Task: estimate the r²SCAN result for the (301) facet of ZrW$_{4}$O$_{12}$ (space group I4/mmm, tetragonal) (O-terminated, with a half layer of W and 2 O beneath).
Answer: mean of the two principal surface stresses (tension positive) 1.2 N/m

Task: estimate the r2SCAN with HSE06 band edges result for substitutional titanium on the tantalum site (Ti$_\text{Ta}$) in Li$_{5}$TaO$_{5}$ (space group C2/m, monoclinic).
Answer: no-phonon line energy for electron trapping by the defect in charge state 0 4.27 eV, Franck–Condon relaxation energy on electron trapping by the 0 charge state 1.40 eV, average phonon energy ⟨ħω⟩ for electron trapping at a defect of charge 0 68 meV, lower bound on the Huang–Rhys factor S for electron capture in charge state 0 20.7, classical NMP barrier (e⁻ capture, initial charge state 0) 1.47 eV and emission maximum assuming radiative electron capture by a center of charge 0 2.87 eV

Task: estimate the r2SCAN+rVV10 with HSE06 band edges result for a magnesium monovacancy in tetragonal Ag₂MgSiTe₄ (space group I-42m) (in the growth that favours it most) (remark: further charges may be stable).
Answer: formation energy E$_{f}$ of the defect with charge +2 for a Fermi level at the top of the valence band 1.88 eV, formation energy E$_{f}$ of the defect with charge 0 for a Fermi level at the top of the valence band 1.34 eV, formation energy E$_{f}$ of the defect with charge -1 for a Fermi level at the top of the valence band 1.44 eV and formation energy E$_{f}$ of the defect with charge -2 for a Fermi level at the top of the valence band 1.87 eV

Task: estimate the r2SCAN+rVV10 result for Zr(HPO$_{3}$)$_{2}$ (space group P$\bar{3}$, trigonal).
Answer: energy per unit area required to peel a layer from the bulk 16.8 meV/Å^2, layer exfoliation energy (ΔE$_{exf}$) 39 meV/atom, monolayer ionization energy 7.28 eV, electron affinity E$_{EA}$ of the free-standing monolayer 1.75 eV and vertical distance between the top and bottom atoms of a layer 6.07 Å

Q: What does r2SCAN+rVV10 give for a chemically disordered alloy of Ta$_{0.5}$W$_{0.5}$S$_{2}$ (space group R3m, rhombohedral)?
A: The mixing enthalpy is 4.1 meV/atom, the solid-solution interaction parameter W is 0.049 eV per shared site, the net magnetic spin moment μ$_{spin}$ is 0.01 μB/atom, the crystal density is 7.30 g/cm^3 and the volume expansion relative to Vegard's rule is -1.0 %.

Task: estimate the r²SCAN result for NdP (space group Fm$\bar{3}$m, cubic).
Answer: average volume per atom 25.8 Å³ per atom
Experimentally, NdP (Fm-3m) has a volume of 25.18 Å³/atom (diffraction).

Q: What does r²SCAN give for the (110) facet of body-centered tetragonal Pa (Pa-terminated, with Pa beneath)?
A: The work function Φ is 3.54 eV.

Task: estimate the PBE0 result for the complex formed by substitutional scandium on the hafnium site and substitutional sulfur on the oxygen site (Sc$_\text{Hf}$–S$_\text{O}$) in monoclinic HfO$_{2}$ (remark: the host may rearrange around S_O–Sc_Hf(+7); S_O–Sc_Hf(+7) may not be converged; S_O(+8) may not be converged; a level of S_O–Sc_Hf may be missing).
Answer: complex binding energy (positive means attraction) for (S$_\text{O}$-Sc$_\text{Hf}$)$^{7+}$ from S$_\text{O}^{8+}$ + Sc$_\text{Hf}^{-}$ 2.38 eV

Q: What does DD-RSH-CAM give for a selenium monovacancy (V$_\text{Se}$) in ordered CdSe$_{0.75}$S$_{0.25}$ (space group Pmn2$_{1}$, orthorhombic) (Wyckoff position 2a (0, 0.16, 0.62)) (remark: further charges may be stable)?
A: The trap level E$_{t}$ − E$_{v}$ (2+/0) is 1.52 eV and the trap depth E$_{c}$ − E$_{t}$ (2+/0) is 0.72 eV.

Task: estimate the r2SCAN+rVV10 result for the (100) facet of Ba$_{2}$ZnSe$_{3}$ (space group Pnma, orthorhombic) (terminated by a half layer of Ba, with Se beneath).
Answer: energy of occupied surface states above the valence band maximum 0.13 eV and mean of the two principal surface stresses (tension positive) 0.2 N/m

Task: estimate the r2SCAN with HSE06 band edges result for substitutional sulfur on the phosphorus site (S$_\text{P}$) in skutterudite IrP$_{3}$ (growth conditions most conducive to defect formation).
Answer: formation energy with the Fermi level at midgap 0.95 eV

Task: estimate the r2SCAN+rVV10 result for C$_{5}$H$_{3}$CoN$_{8}$NaO$_{2}$ (space group C2/c, monoclinic).
Answer: average volume per atom 11.5 Å³ per atom
Experiment gives it a volume of 12.08 Å³/atom (293 K, diffraction).